Computed values

PBEsol+DMFT run on FeTa2O6 (C2/m), (010) surface, 3.8 Å film finished: largest lasting moment of a d shell in the paramagnet = 3.841 μB, largest instantaneous moment of a d shell = 3.866 μB
PBEsol run on Ta2MnFe (P4/mmm, #123) finished: density of states within about 0.4 eV of the Fermi level = 0.701 states/eV per atom, spin polarisation near the Fermi level = 38.94 %, largest spin moment on one atom = 0.964 μB
PET-OMat-S (machine-learned potential) run on ordered Sc4FeIn1.5Ga1.5 (I4/mmm, #139) finished: shear modulus (Hill average) = 42.50 GPa, Young's modulus (Hill average) = 108.2 GPa, highest zone-centre vibration of the computed cell = 309.4 cm⁻¹, energy of mixing from Sc4FeGa3 and Sc4FeIn3 in the P4/mmm structure = 20.23 meV/atom, Poisson's ratio (Hill average) = 0.272, longitudinal speed of sound in a polycrystal = 4.974 km/s
rVV10 run on MgB2F8 (C2/m, #12), two-dimensional structure, 2L finished: computed band gap = 7.71 eV
PET-OMat-S (machine-learned potential) run on ordered MoAs1.5P0.5 (P1, #1) finished: bulk modulus = 142 GPa
PET-MAD-S 1.6 (machine-learned potential) run on NbAu2 (Cmcm, #63) (remark: without LO-TO splitting) finished: highest zone-center phonon = 187 cm⁻¹
r2SCAN run on SrMgPt2Si2 (P-3m1, #164), neutral Mg_i, 54-atom supercell, elemental reference states finished: formation energy = 2.24 eV
PBEsol run on Pb5CdS6 (P-3m1) finished: elastic constant C13 = 49.64 GPa, elastic constant C33 = 90.36 GPa, elastic constant C44 = 38.71 GPa, Poisson's ratio (Hill average) = 0.310, longitudinal speed of sound in a polycrystal = 3.650 km/s, transverse speed of sound in a polycrystal = 1.915 km/s
PBEsol run on Nb2RuTe4 (C2/m, #12), (110) slab, film thickness 7.1 Å finished: work function = 4.75 eV
r²SCAN+SOC run on Nb5Se4 (I4/m, #87), Ta_Nb (12-fold site), substitution level 1/15 (remark: doubtful: it includes the strain energy of another functional's geometry) finished: substitution energy = 0.26 eV
HSE06 run on NiTaO4 (I41md, #109), (110) slab, film thickness 4.6 Å finished: magnetic moment = 0.17 μB per atom
PET-OMat-S (machine-learned potential) run on BaLa2Co (R3m, #160), Ru_Co, substitution level 1/7 finished: substitution energy = -0.38 eV
LDA run on TlFeBr3 (Pnma, #62), (001) slab, film thickness 7.5 Å finished: magnetic moment = 0.80 μB per atom
HSE06 run on Ti3TaC2 (P63/mmc, #194), F_C, substitution level 1/16 finished: density of states within about 0.4 eV of the Fermi level = 0.463 states/eV per atom
r²SCAN+rVV10+SOC run on SrPt3P (C2/m, #12), K_Sr, substitution level 1/6 (remark: doubtful: it includes the strain energy of another functional's geometry) finished: substitution energy = 2.36 eV
r²SCANh run on Ba2ScRuO6 (Fm-3m, #225) (remark: not the ground state) finished: computed widest gap near the Fermi level = 1.651 eV, computed gap between filled and empty levels = 1.651 eV, largest spin moment on one atom = 1.816 μB; vs lab value: ordered moment 2.04 μB (for Ru, 3 K, neutron powder diffraction)
PBEsol run on YPt2Ge (P63/mmc), neutral Pt-on-Ge antisite, 32-atom cell finished: density of states within about 0.4 eV of the Fermi level = 0.449 states/eV per atom
optB88-vdW run on A15 niobium-germanium, Na_Nb, substitution level 1/24 (remark: doubtful: it includes the strain energy of another functional's geometry) finished: substitution energy = 1.75 eV
HSE06+D3(BJ) run on Bi2In2Sb2Te9 (Cm), sheet, 1 layer (remark: doubtful) finished: ionization energy = 5.35 eV
HSE06 run on ScHfPtPd (F-43m) finished: density of states within about 0.4 eV of the Fermi level = 0.592 states/eV per atom
r2SCAN run on Pb3CdSSe3 (P1, #1), Cu_Cd, substitution level 1/4 (remark: doubtful: a label or description may not fit the structure that was computed) finished: mean distance from the doped site to its 6 nearest neighbours = 2.849 Å
rVV10 run on HfP2O6F2 (P-3m1, #164), two-dimensional structure, 1 ML finished: cleavage energy = 0.28 J/m²
r2SCAN run on HfW4O12 (I4/mmm) finished: density of states within about 0.4 eV of the Fermi level = 0.288 states/eV per atom
PBEsol run on BaMnFeAs2 (I-4m2, #119), (100) slab, film thickness 7.9 Å (remark: doubtful) finished: surface energy = 1.08 J/m²